DFT results

formula, space group, case, theory, remark, mean atomic volume [Å3/atom], measured
VTi₂Te₄, P-1, +2.4% biaxial strain in the (001) plane, GGA-PBEsol, -, 23.2, -
CdMg₃Ba₄, P4/mmm, -, rMS-RPBEl, -, 41.9, -
GaIn₆AsP₂Sb₄, Cm, -, GGA-PBEsol, -, 29.9, -
SnSTe, P2/m, -, SCAN+rVV10, -, 28.2, -
GaAlIn₈As₁₀, Cm, +2% uniaxial strain along [010], r²SCAN, -, 27.5, -
PtPdSe3S, C2/m, P-1 order with 46% unlike pairs, rev-vdW-DF2, doubtful: it relaxed to a cell whose proportions differ from the given one's by over 8%, 19.6, -
Zn₂Cs₂SbP, P-6m2, -, TPSS, -, 32.6, -
ZnCu₃Te₄, P-43m, -, LDA, -, 21.8, -
Ta2MoO8, Cmm2, at 5 GPa, PET-OMat-S (machine-learned potential), -, 13.8, -
BaPt4Ag, F-43m, -, HISS, -, 19.1, -
Cu₂Co₂MoNb₃, P4mm, -, GGA-PBEsol, -, 14.0, -
NaCuSe, Cmme, +2% biaxial strain in the (001) plane, r²SCAN, doubtful: it relaxed to a cell whose proportions differ from the given one's by over 8%, 24.7, unstrained NaCuSe (P4/nmm): volume = 19.11 Å³/atom (diffraction)
TiSeS₄, P2/m, -3.6% biaxial strain in the (100) plane, HSE06+D3, -, 19.3, -
SrSO3, P21/m, -, LDA, -, 13.1, -
SiSn, P-4m2, -, GGA-PBEsol, -, 26.7, -
Al₂NiCo₂Ru, P3m1, at 5 GPa, CHGNet 0.3.0 (machine-learned potential), -, 11.8, -
CoNi, Pnma, -, GGA-PBEsol, -, 10.4, -
PbZnSe2, P4/mmm, -, MACE-MPA-0 (machine-learned potential), -, 25.0, -
Cu₅NiRh₄, P3m1, -0.5% biaxial strain in the (0001) plane, GGA-PBEsol, -, 12.3, -
Mn₄W, I4/m, -, MACE-MPA-0 (machine-learned potential), doubtful: it relaxed to a cell whose proportions differ from the given one's by over 8%, 12.2, -
In₃Pd₂, P-3m1, -1.2% biaxial strain in the (0001) plane, CHGNet 0.3.0 (machine-learned potential), -, 20.7, -
CTe₂ (carbon ditelluride), Pbcn, -, HSE06+D3, -, 38.7, -
Ca₃SrO₁₂, C2, -, SevenNet-l3i5 (machine-learned potential), -, 13.5, -
C₆H₈N₈O₈, C2/m, at 3 GPa, r2SCAN+D3(BJ), -, 8.4, "C6H8N8O8 (C2/m) at ambient pressure: volume = 9.69 Å³/atom (294 K, diffraction)"